Simulation summary

| Formula | Space group | System | Theory | Result | lab value |
|---|---|---|---|---|---|
| MgBa2F6 | I4/mmm | - | HISS | computed energy band gap 10.00 eV | - |
| β-cristobalite silica | I-42d | +3% strain along the [100] axis, no transverse cell relaxation | HSE06 | computed smallest valence-to-conduction band gap at the same k-point 7.408 eV | unstrained SiO2 (P42/mnm): optical gap = 8.75 eV (single crystal, 290 K, optical absorption threshold) |